Calculated properties

[r²SCAN+D3(BJ)] fluorite-type AuGa2: volume = 18.7 Å³ per atom; vs observed: volume 18.57 Å³/atom (diffraction)
[WC] beta-germanium nitride [P63/m, hexagonal]: volume = 12.7 Å³ per atom
[MACE-MPA-0 (machine-learned potential)] TaHfCN [R3m, rhombohedral]: volume = 11.4 Å³ per atom
[DFT-PBEsol] Li2Ca4ZnCd [R-3m, rhombohedral]: volume = 26.8 Å³ per atom